crystal & space group & system & theory & result & measured \\
\hline
ReMoS2Te2 & P3m1 & +1.6% biaxial strain in the (0001) plane & DFT (LDA) & density of states within about 0.2 eV of the Fermi level 0.486 states/eV per atom & - \\
RhCu2Al3 & Fmm2 & - & DFT-PBEsol & volume 14 Å³/atom & - \\
TaTiC2 & No. 166 & - & DFT-r2SCAN & density of states within about 0.2 eV of the Fermi level 0.278 states/eV per atom; mean Fermi velocity 7.197 10⁵ m/s & - \\
Sn4Li9 & No. 194 & - & RPBE & density of states within about 0.4 eV of the Fermi level 0.236 states/eV per atom & - \\
Zn7MgO8 & No. 12 & +1% biaxial strain in the (001) plane & DFT-PBEsol & energy relative to the unstrained cell 1.454 meV/atom; mean in-plane stress, positive in tension 2.556 GPa & - \\
CrOBr & - & sheet, on the lattice of CrOCl & DFT-HSE06 & calculated band gap 3.1 eV & - \\
GeSnO3 & No. 38 & - & PW91 & hole mass (harmonic mean over directions) 1.800 m_e & - \\
wurtzite ZnSe & P63mc & - & PBE+D3(BJ) & volume 23 Å³/atom & volume 22.39 Å³/atom (diffraction) \\